First-principles data

crystal  symmetry  case  method  remark  atomic volume [Å^3/atom]  measured
NaBaLaBr6  P3, trigonal  -  DFT-r2SCAN  -  31  -
ZnSc2SnO6  R3, rhombohedral  -  DFT-PBEsol  -  12  -
Pt8Zr  I4/mmm, tetragonal  -  r2SCAN+SOC  -  16  -
Rb3VSeTe3  R3m, rhombohedral  -  PET-OMat-S (machine-learned potential)  -  42  -
C5N4  R3c, rhombohedral  +3% (11-20) biaxial strain  PET-OMat-S+D3(BJ) (machine-learned potential)  -  15  -
rhombohedral graphite (carbon)  -  under uniaxial strain of +0.75% in the [11-20] direction  optB88-vdW  -  9  unstrained C (R-3m): volume = 8.74 Å³/atom (diffraction)
AgHgSI  Pmma, orthorhombic  -  DFT-PBEsol  doubtful: it relaxed to a cell whose proportions differ from the given one's by over 8%  28  volume = 29.06 Å³/atom (diffraction)
C4Cl6Ge2O4Ru  P21/c, monoclinic  -  r2SCAN+rVV10  -  21  volume = 22.58 Å³/atom (diffraction)